According to PET-OMat-S (machine-learned potential), ZrNbCN (R3m, rhombohedral) has a ΔH<sub>f</sub> of -1.11 eV atom⁻¹.
According to MACE-MPA-0 (machine-learned potential), ordered Hf<sub>0.5</sub>Ti<sub>0.5</sub>N (C2/m, monoclinic) has a ΔH<sub>f</sub> of -1.79 eV atom⁻¹.
At the PBE+D3(BJ) level, a sheet of NbS2 (two layers, turned 180°, S over a hollow) shows a length of lattice vector a of 3.304 Å, an average nearest-neighbor distance of 2.466 Å, a vertical distance between the top and bottom atoms of 8.951 Å and a centre-to-centre interlayer spacing of 5.810 Å.
At the HSE06 level, a 2D sheet of PbBi<sub>2</sub>Te<sub>4</sub> shows a theoretical lowest direct bandgap of 1.670 eV.
At the AM05 level, WGeSi (I4mm, tetragonal) shows a mean density of states in a window of roughly ±0.4 eV centred on E<sub>F</sub> of 0.213 states/eV per atom.
At the LDA level, BaTaO<sub>3</sub> (Pm-3m, cubic) (remark: doubtful: it includes the strain energy of another functional's geometry) shows a ΔH<sub>f</sub> of -3.30 eV atom⁻¹.
At the optB88-vdW level, a 2D sheet of ordered GaSe<sub>0.5</sub>S<sub>0.5</sub> (parallel bilayer, Se-on-S stacking) shows a theoretical band gap E<sub>g</sub> of 1.70 eV.
According to PET-OMAD-S+D3(BJ) (machine-learned potential), ordered TlAlS<sub>0.5</sub>Se<sub>1.5</sub> (P3m1, trigonal) has a bulk modulus K of 41 GPa.
According to SevenNet-l3i5 (machine-learned potential), HfGeO<sub>4</sub> (Cmmm, orthorhombic) has a bulk modulus K of 210 GPa. Experiment gives HfGeO4 (I41/a) a bulk modulus of 242 GPa (high-pressure angle-dispersive powder X-ray diffraction).
At the r2SCAN level, MgCu2-type ZrV<sub>2</sub> shows a length of lattice vector a of 7.336 Å, a D<sub>calc</sub> of 6.498 g cm⁻³, an average nearest-neighbor distance of 2.743 Å and an avg. distance from Zr to its 16 NNs of 3.075 Å. In the lab, ZrV2 (Fd-3m) shows a = 7.45 Å (diffraction) and a density of 6.4 g/cm³.
According to PBEsol, FeNiB<sub>2</sub> (Pmc2<sub>1</sub>, orthorhombic) (1/1 superlattice) has an avg. distance from Ni to its 7 NNs of 2.112 Å.
At the PBEsol level, TiWV2O8 (P2) (2 + 2 superlattice) shows a ΔH<sub>f</sub> of -2.51 eV atom⁻¹.
At the PBE level, RbLaHf<sub>2</sub>O<sub>6</sub> (Amm2, orthorhombic) shows an electron effective mass of 0.74 m0.
According to RPBE, a 2D sheet of PtSSe (parallel bilayer, S-on-S stacking) has a theoretical lowest direct bandgap of 0.914 eV.
At the r²SCAN+SOC level, Zr2MoWGe4Si4 (Pmc21) (2 + 2 superlattice) shows a mean density of states in a window of roughly ±0.4 eV centred on E<sub>F</sub> of 0.336 states/eV per atom.
According to PBEsol, ordered SnTe<sub>0.5</sub>S<sub>1.5</sub> (C2, monoclinic) has a V/N of 30.2 Å3/atom.
At the PBEsol level, BaPBr (Cc, monoclinic) shows an avg. distance from P to its 2 NNs of 2.700 Å.
According to PBE, ordered Mg<sub>0.25</sub>Cd<sub>0.25</sub>Zn<sub>0.5</sub>O (Pm, monoclinic) (1/1 superlattice) (remark: doubtful: it includes the strain energy of another functional's geometry) has a ΔH<sub>f</sub> of -1.53 eV atom⁻¹.
At the GLLB-SC level, ZrSnS<sub>3</sub>Te (P1, triclinic) (1/1 superlattice) shows a hole conductivity effective mass (directional harmonic mean) of 1.665 m0.
At the PBEsol level, MnCdPI (P3m1, trigonal) shows a mean density of states in a window of roughly ±0.4 eV centred on E<sub>F</sub> of 0.451 states/eV per atom, a spin polarization ratio near the Fermi energy of -14.09 % and a largest local spin magnetic moment μ<sub>spin</sub> of 3.800 μ_B.
According to LDA, Sn<sub>2</sub>Si<sub>2</sub>CGe<sub>3</sub> (Pmm2, orthorhombic) (remark: doubtful: it includes the strain energy of another functional's geometry) has a ΔH<sub>f</sub> of 0.26 eV atom⁻¹.
At the PBE level, FeNiGe (P6<sub>3</sub>/mmc, hexagonal) shows a V/N of 12.3 Å3/atom.
According to PBEsol, ordered Mo<sub>0.5</sub>W<sub>0.5</sub>GeSi (Cmmm, orthorhombic) (1/1 superlattice) has a V/N of 14.4 Å3/atom.
According to PBE+D3(BJ), a 2D sheet of ordered In<sub>0.5</sub>Ga<sub>0.5</sub>Se (bilayer, 180° twist, Se above a hollow site) (remark: doubtful) has a conduction band minimum below the vacuum level of 4.68 eV.
According to HSE06, ordered GaP<sub>0.25</sub>As<sub>0.5</sub>Sb<sub>0.25</sub> (Amm2, orthorhombic) (remark: doubtful: the step to a band edge, which was taken from another method's bands, may not hold here) has a theoretical band gap E<sub>g</sub> of 0.00 eV.
According to EAM (force field), ordered Ta<sub>2</sub>Mo<sub>0.5</sub>W<sub>0.5</sub>Co (P4/nmm, tetragonal) (2/2 superlattice) has a G<sub>VRH</sub> of 51.74 GPa, a Hill-averaged Young's modulus of 140.8 GPa, a Poisson's ratio from the Hill-averaged bulk and shear moduli of 0.361, an isotropic aggregate V<sub>P</sub> of 4.029 km s⁻¹, a polycrystalline transverse sound velocity of 1.880 km s⁻¹ and a Debye temperature derived from elastic moduli of 250.6 K.
According to MACE-MPA-0 (machine-learned potential), ordered PbSnSe<sub>0.5</sub>S<sub>0.5</sub>Te (Pm, monoclinic) (2/2 superlattice) has a ΔH<sub>f</sub> of -0.42 eV atom⁻¹.
According to LDA, a 2D sheet of GeSSe (remark: doubtful) has a WF of 5.66 eV.
According to PET-OMAD-S (machine-learned potential), ordered Cs<sub>0.5</sub>Rb<sub>0.5</sub>CuS<sub>2</sub> (C2/m, monoclinic) (2/2 superlattice) has a V/N of 32.4 Å3/atom.
At the optB88-vdW level, a 2D sheet of ordered In<sub>0.5</sub>Ga<sub>0.5</sub>Se<sub>0.5</sub>Te<sub>0.5</sub> (two monolayers stacked with a 180° twist, tellurium above selenium) (remark: doubtful) shows a conduction band minimum below the vacuum level of 4.92 eV.
According to PBEsol, Sn6SiGe (P-4m2) (3 + 3 superlattice) has a D<sub>calc</sub> of 5.410 g cm⁻³, an average nearest-neighbor distance of 2.694 Å, a length of lattice vector a of 4.447 Å, a unit-cell parameter c of 37.85 Å, an avg. distance from Si to its 4 NNs of 2.644 Å and an avg. distance from Ge to its 4 NNs of 2.676 Å.
At the LDA level, ScTaRuFe (P4mm, tetragonal) shows a theoretical band gap E<sub>g</sub> of 0.00 eV.